## chalcopyrite copper gallium sulfide, -2% uniaxial deformation along [110]
HSE06 results
cell parameter a: 5.305 Å
length of lattice vector c: 10.63 Å
density: 4.381 g/cm3
mean NN distance: 2.289 Å
minimum first-shell distance around S: 2.282 Å
distance from sulfur to the furthest atom in its first coordination sphere: 2.316 Å
expt.: unstrained CuGaS2 (chalcopyrite, I-42d): a = 5.34 Å (X-ray diffraction), density 4.35 g/cm³

## Ba3Ga4Ge2 in C2/m, biaxial ε∥ = -1.5%, (001) plane
r2SCAN results
cell parameter a: 12.53 Å
b lattice parameter: 4.306 Å
length of lattice vector c: 9.172 Å
density: 5.617 g/cm3
mean NN distance: 2.816 Å
minimum first-shell distance around Ba: 3.484 Å

## C4HClN2S2 in P21/c, 0.5 GPa
r²SCAN+D3(BJ) results
cell parameter a: 7.482 Å
b lattice parameter: 10.96 Å
length of lattice vector c: 7.826 Å
density: 1.899 g/cm3
mean NN distance: 1.351 Å
minimum first-shell distance around C: 1.082 Å

## TiCu3Al2 in P63/mmc
r2SCAN results
cell parameter a: 4.103 Å
length of lattice vector c: 11.10 Å
density: 6.002 g/cm3
mean NN distance: 2.491 Å

## PdCuAsO in P4/nmm, biaxial ε∥ = +0.75%, (001) plane
r2SCAN results
cell parameter a: 3.947 Å
length of lattice vector c: 8.528 Å
density: 6.522 g/cm3
mean NN distance: 2.231 Å
minimum first-shell distance around O: 1.992 Å
distance from oxygen to the furthest atom in its first coordination sphere: 1.992 Å

## Ti4O5 in I4/m, +3% uniaxial deformation along [001]
r2SCAN results
cell parameter a: 6.560 Å
length of lattice vector c: 4.268 Å
density: 4.909 g/cm3
mean NN distance: 2.029 Å
minimum first-shell distance around O: 1.999 Å
distance from oxygen to the furthest atom in its first coordination sphere: 2.142 Å
expt.: unstrained TiO1.25 (I4/m): a = 6.594 Å (ordered tetragonal superstructure, long annealed at 700 and 400 C)

## KFeF6 in R-3
PBEsol results
cell parameter a: 7.355 Å
length of lattice vector c: 7.101 Å
density: 3.129 g/cm3
mean NN distance: 1.899 Å

## Sc8ZrN6 in R-3, 4.5 GPa
r2SCAN results
cell parameter a: 5.524 Å
length of lattice vector c: 23.46 Å
density: 4.298 g/cm3
mean NN distance: 2.179 Å
minimum first-shell distance around Zr: 2.278 Å
distance from zirconium to the furthest atom in its first coordination sphere: 2.278 Å

## manganese(II) fluoride in P4/nbm
PBEsol results
cell parameter a: 5.174 Å
length of lattice vector c: 5.168 Å
density: 4.462 g/cm3
mean NN distance: 2.093 Å
expt.: MnF2 (tetragonal, P42/mnm): density 3980 kg/m³ (298 K)

## Ba2Ti13O22 in Cmce
r2SCAN results
cell parameter a: 11.64 Å
b lattice parameter: 9.982 Å
length of lattice vector c: 14.09 Å
density: 5.067 g/cm3
mean NN distance: 2.038 Å
expt.: a = 11.671, b = 10.061, c = 14.12 Å (diffraction, on the paper's own axes)

## MnNi2 in P21/m, +3% uniaxial deformation along [100]
PBEsol results
cell parameter a: 2.555 Å
b lattice parameter: 4.015 Å
length of lattice vector c: 6.505 Å
density: 8.745 g/cm3
mean NN distance: 2.451 Å
minimum first-shell distance around Ni: 2.439 Å

## NbRuCo in P63/mmc
r2SCAN results
cell parameter a: 4.216 Å
length of lattice vector c: 5.307 Å
density: 10.28 g/cm3
mean NN distance: 2.507 Å

## yttrium chromite in Pnma, -0.8% uniaxial deformation along [100]
r2SCAN results
remark: not the ground state
cell parameter a: 5.503 Å
b lattice parameter: 7.566 Å
length of lattice vector c: 5.265 Å
density: 5.723 g/cm3
mean NN distance: 2.036 Å
minimum first-shell distance around Y: 2.230 Å
expt.: YCrO3 (orthorhombic distorted perovskite, Pnma): a = 5.522, b = 7.547, c = 5.252 Å (300 K, Pnma setting, powder X-ray diffraction, on the paper's own axes); unstrained YCrO3 (perovskite, Pnma): density 5.746 g/cm³ (from unit-cell volume)

## nickel disulfide in P63mc, -3.6% uniaxial deformation along [11-20]
r²SCAN+D3(BJ) results
cell parameter a: 3.322 Å
length of lattice vector c: 10.24 Å
density: 4.271 g/cm3
mean NN distance: 2.227 Å
minimum first-shell distance around S: 2.226 Å
distance from sulfur to the furthest atom in its first coordination sphere: 2.252 Å
expt.: unstrained NiS2 (vaesite, pyrite type, Pa-3): density 4.45 g/cm³ (X-ray density from cell)

## Pb2Cd2S3Te in R3m
HSE06 results
cell parameter a: 4.258 Å
length of lattice vector c: 48.84 Å
density: 5.606 g/cm3
mean NN distance: 2.710 Å

## YSiO in R-3m
r2SCAN results
cell parameter a: 3.782 Å
length of lattice vector c: 24.99 Å
density: 4.279 g/cm3
mean NN distance: 2.298 Å